Computed values

* KFeCl3 [Pnma], -0.75% biaxial strain in the (010) plane: DFT (PBEsol) unit-cell edge length a 8.519 Å, length of lattice vector b 3.681 Å, c lattice constant 14.08 Å, D_calc 3.029 g/cm³, avg. NN distance rNN 2.543 Å, shortest center-to-vertex distance in the K coordination polyhedron 3.105 Å; vs expt.: KFeCl3 (Pnma): a = 8.712, b = 3.845, c = 14.15 Å (diffraction, on the paper's own axes)
* double perovskite strontium magnesium tungstate [I4/m], +0.8% uniaxial strain along [001]: DFT (PBEsol) volume per atom 12.3 Å^3/atom
* orthorhombic AuCuSn8 [C222], -2% uniaxial strain along [100]: DFT (PBEsol) (remark: doubtful: the k-mesh, or the interpolation on it, may be too coarse) volume per atom 24.0 Å^3/atom
* TiSi6C7 [R3m], +0.75% biaxial strain in the (0001) plane: DFT (PBEsol) directionally averaged hole effective mass (harmonic mean) 0.809 m_0, E_strained − E_unstrained 1.941 meV per atom, mean biaxial stress (tension positive) 3.897 GPa